{"compound": "wurtzite CdS", "space_group": "P63mc", "system": "-0.5% uniaxial strain along [1-100]", "measured": "unstrained CdS (P63mc): volume = 25.12 Å³/atom (diffraction)", "method": "r²SCAN", "V/N [Å³/atom]": 25.4}
{"compound": "Kr", "space_group": "P6_3/mmc, no. 194", "system": "+2% [1-100] uniaxial strain", "method": "SevenNet-0+D3(BJ) (machine-learned potential)", "V/N [Å³/atom]": 52.4}
{"compound": "Sc5SiS4", "space_group": "I4/m, no. 87", "method": "PET-OMAD-S (machine-learned potential)", "V/N [Å³/atom]": 17.7}
{"compound": "CrTiHf4", "space_group": "Amm2, no. 38", "method": "PET-OMat-S (machine-learned potential)", "V/N [Å³/atom]": 19.7}
{"compound": "AlB2-type PuB2", "measured": "volume = 11.57 Å³/atom (diffraction)", "method": "PET-OMat-S (machine-learned potential)", "remark": "not the ground state", "V/N [Å³/atom]": 11.4}
{"compound": "Co2Au2TeO6", "space_group": "C2/m, no. 12", "method": "r²SCAN", "V/N [Å³/atom]": 13.9}
{"compound": "Ga2Rh2ZrHfMg2", "space_group": "P-4m2, no. 115", "system": "P-4m2 atomic arrangement with 100% mixed pairs", "method": "BEEF-vdW", "V/N [Å³/atom]": 17.4}
{"compound": "Pd3Sb2", "space_group": "Ibam", "method": "PBEsol", "V/N [Å³/atom]": 18.6}
{"compound": "MoCrN2", "space_group": "P4/mmm, no. 123", "system": "pressurized to 9 GPa", "method": "SevenNet-0 (machine-learned potential)", "V/N [Å³/atom]": 9.5}
{"compound": "MnLiKO2", "space_group": "C2/m, no. 12", "system": "AFM, alternating (010) planes", "method": "r²SCAN", "V/N [Å³/atom]": 13.5}
{"compound": "CuMo", "space_group": "R-3m, no. 166", "method": "PBEsol", "V/N [Å³/atom]": 13.6}
{"compound": "Mo5Ta3", "space_group": "Imm2, no. 44", "method": "PET-OMAD-S (machine-learned potential)", "V/N [Å³/atom]": 16.1}
{"compound": "WHf2S2Se4", "space_group": "P3m1, no. 156", "method": "rev-vdW-DF2", "V/N [Å³/atom]": 23.0}
{"compound": "Al2Au2C3", "space_group": "R3m, no. 160", "system": "pressurized to 3 GPa", "method": "r²SCAN", "V/N [Å³/atom]": 13.1}
{"compound": "Y4Hf3Zr3O18", "space_group": "Cm", "system": "at 7.5 GPa", "method": "PBEsol", "V/N [Å³/atom]": 13.3}
{"compound": "Mg4SeSTe2", "space_group": "C2, no. 5", "method": "PET-MAD-S 1.6 (machine-learned potential)", "V/N [Å³/atom]": 28.7}